CuNi3 (space group Imm2) was studied in GGA-PBEsol, where its electronic density of states near the Fermi level (within about 0.2 eV) equals 1.319 states/eV per atom, its avg. Fermi velocity v_F equals 2.086 10⁵ m/s, its near-E_F spin polarization equals -70.01 % and its max. atomic spin moment m_s equals 0.530 μ_B.
Within HSE06 hybrid DFT, the (010) surface of Ag2CuZn3 (space group Cmmm) (19.0 Å film) is found to have a calculated VBM–CBM gap of 0.00 eV.
In at the Mo position in MoTiSi3C5 (space group P3m1) (site fraction 1/4) was studied in BEEF-vdW (remark: doubtful: the average over energy may be far from the value at the Fermi level itself, and can even change the other way), where its electronic density of states near the Fermi level (within about 0.4 eV) equals 0.256 states/eV per atom.
Within rMS-RPBEl, NbK3O2S2 (space group Fmm2) is found to have an orientationally averaged effective hole mass (harmonic average) of 2.905 m0.
Within r2SCAN meta-GGA, Al at the Si position in Ga4Ba3Si2 (space group C2/m) (site fraction 1/6) is found to have a lattice parameter a of 12.72 Å, a cell parameter along the b axis of 4.334 Å, a cell length c of 9.094 Å, a mean dopant-site bond length (CN = 3) of 2.528 Å and an atomic volume change ΔΩ/Ω_0 of 1.375 %.
Within r2SCAN meta-GGA, the (010) surface of HgCd2SeTe2 (space group Cmc2_1) (11.7 Å slab) is found to have a calculated VBM–CBM gap of 1.29 eV.
The (100) surface of ScFeC2 (space group P4/nmm) (6.6 Å film) was studied in r2SCAN+rVV10, where its work function φ equals 3.71 eV.
Within r2SCAN+D3(BJ)-ATM+SOC, MoAl4 (space group Cm) is found to have an electronic density of states near the Fermi level (within about 0.4 eV) of 0.334 states/eV per atom.
Ru at the Co position (site 2 of 3) in Co7Rh (space group P-6m2) (site fraction 1/21) was studied in GGA-PBEsol, where its electronic density of states near the Fermi level (within about 0.4 eV) equals 1.176 states/eV per atom, its near-E_F spin polarization equals -17.06 %, its total spin moment m_s of the cell equals 32.16 μ_B and its max. atomic spin moment m_s equals 1.720 μ_B.
The (100) surface of ZnAuMg6 (space group I4/mmm) (6.8 Å slab) was studied in r2SCAN meta-GGA, where its E_surf equals 0.81 J m⁻².
Within MS-PBEl, Cl at the Se position (site 1 of 2) in Ir4LaSe8 (space group R-3m) (site fraction 1/16) (remark: doubtful: it includes the strain energy of another functional's geometry) is found to have an energy of substitution of -0.28 eV.
BiMnMg14 (space group P-6m2) was studied in r2SCAN meta-GGA, where its electronic density of states near the Fermi level (within about 0.4 eV) equals 0.438 states/eV per atom, its near-E_F spin polarization equals -12.22 % and its max. atomic spin moment m_s equals 4.372 μ_B.
Within r2SCAN+SOC, a neutral Pt vacancy defect (site 2 of 4) in InZn2Pt9 (space group P4/mmm) (simulation box of 24 atoms) is found to have an electronic density of states near the Fermi level (within about 0.4 eV) of 0.717 states/eV per atom.
SnWV4 (space group Cmmm) was studied in PET-MAD-S 1.6 (machine-learned potential), where its Voigt–Reuss–Hill shear modulus equals 73.21 GPa, its isotropic Young's modulus in the Voigt–Reuss–Hill (VRH) scheme equals 194.9 GPa, its highest Gamma-point phonon wavenumber of the calculated cell equals 304.8 cm-1, its energy of mixing ΔE_mix (reference states: V5Sn and W5Sn, both in space group Cmmm) equals 37.23 meV per atom, its Poisson's ratio from the Hill-averaged bulk and shear moduli equals 0.331 and its v_L (polycrystal) equals 5.571 km/s.
As at the Si position (8-fold site) in Hf5Si4 (space group P6_3/mcm) (4.17% As doping) was studied in r2SCAN meta-GGA, where its electronic density of states near the Fermi level (within about 0.4 eV) equals 0.399 states/eV per atom.
Rh2B (space group Pnnm) was studied in PET-MAD-S 1.6 (machine-learned potential) (remark: doubtful: it relaxed to a cell whose proportions differ from the given one's by over 8%), where its bulk modulus B_0 equals 244 GPa.
The (11-20) surface of NiPtF2 (space group R-3m) (7.0 Å slab) was studied in r2SCAN+rVV10, where its work function φ equals 4.46 eV.
Within r2SCAN+D3(BJ), a two-dimensional crystal of Bi2Sb2TeSe5 is found to have an ionization potential of 5.78 eV.
The (110) surface of MnTa3 (space group P4/mmm) (8.8 Å slab) was studied in HSE06 hybrid DFT, where its work function φ equals 4.78 eV.
Within DFT-LDA, Sr2Fe3O3S2 (space group Pbam) is found to have an electronic density of states near the Fermi level (within about 0.4 eV) of 0.619 states/eV per atom, a near-E_F spin polarization of -54.96 % and a max. atomic spin moment m_s of 3.255 μ_B. When it is measured, the ordered moment is 3.6 μB (for Fe, 2 K, neutron powder diffraction).
Neutral Sb on the Rh site (4-fold site) in Rh3MnLa2Sb4 (space group P-4m2) (30-site supercell, all Δμ = 0 relative to the elemental phases) was studied in r2SCAN meta-GGA, where its formation energy equals 2.12 eV.
TiWO4 (space group Pmc2_1) was studied in GGA-PBEsol, where its formation energy from the elements equals -2.32 eV/atom.
Within HSEsol, B at the C position (site 3 of 7) in SiC (space group Cm) (7.14% B doping) is found to have an electronic density of states near the Fermi level (within about 0.4 eV) of 0.025 states/eV per atom.
Within r2SCAN meta-GGA, the (101) surface of Y2Ba3O6 (space group I4/mmm) (12.8 Å slab) is found to have an ionization potential of 4.15 eV.
Within GGA-PBEsol, the (101) surface of CaIr2Zn4 (space group I4/mmm) (8.2 Å film) is found to have a work function φ of 4.76 eV.
S substituting for Se (site 2 of 4) in 6R-TaSe2 (space group R3m) (1 in 16) was studied in rVV10, where its energy of substitution equals -0.71 eV.
Ni2Co6Fe (space group Immm) was studied in EAM (force field), where its bulk modulus B_0 equals 171 GPa.
The (010) surface of SrLaGa2 (space group P21/m) (8.7 Å film) was studied in r2SCAN+SOC (remark: doubtful: it includes the strain energy of another functional's geometry), where its E_surf equals 0.90 J m⁻².
The (110) surface of CrN (space group I4/m) (15.9 Å film) was studied in SevenNet-l3i5 (machine-learned potential), where its E_surf equals 0.51 J m⁻².
Within SOGGA, the (110) surface of Ni4Fe5Mn (space group P4mm) (6.9 Å slab) (remark: doubtful: the run may have ended in a false, metastable or unconverged electronic or spin state) is found to have an electronic density of states near the Fermi level (within about 0.2 eV) of 1.139 states/eV per atom and a near-E_F spin polarization of -41.81 %.
Within r2SCAN+rVV10, neutral Mo on the Te site (site 3 of 4) in VMoTe4 (space group P-3m1) (simulation box of 36 atoms) (remark: doubtful) is found to have a mean outward relaxation of the nearest neighbours around the defect of 0.216 Å and a maximum host-atom displacement Δr_max of 0.271 Å.
Within GGA-PBEsol, Ag substituting for Rh in Nb2RhCo2 (space group P4/mbm) (1 in 6) is found to have an electronic density of states near the Fermi level (within about 0.4 eV) of 0.804 states/eV per atom.